Simulation summary

## HfP₄O₁₂ (space group Pbcn)
r²SCAN results
theoretical energy gap: 5.91 eV

## B19 TiPd(011) surface
r²SCAN results
work function: 4.09 eV

## CaZnSnS₄ (space group Fdd2)
HSE results
theoretical energy gap: 3.23 eV

## MnBe₂Si(112̄0) surface (space group R3m)
r²SCAN results
work function: 4.81 eV

## 8H-SiC (space group P63mc), Ga on Si's site
the study of a defect (r2SCAN, against HSE06's band edges) results
mid-gap defect formation energy in the most favourable chemical-potential limit: 1.44 eV

## rock-salt VN (space group Fm-3m), no spin
r²SCAN results
V/N: 8.6 Å³/atom
experimental value: VN (Fm-3m): volume = 8.82 Å³/atom (293 K, diffraction)

## TaGa₂(131) surface (space group Cmcm)
BEEF-vdW, on RPBE's structures results
energy of adsorption Ead of hydrogen at the BEEF-vdW level: -0.46 eV

## Y₇CoAl₂₄O₄₈ (space group C2)
r²SCAN results
remark: the magnetic order is undecided
maximum magnetic moment on an individual atom: 2.90 μ_B
magnetization: 0.05 T
energy by which FM order is favored over the best competing order: 0.0 meV per magnetic atom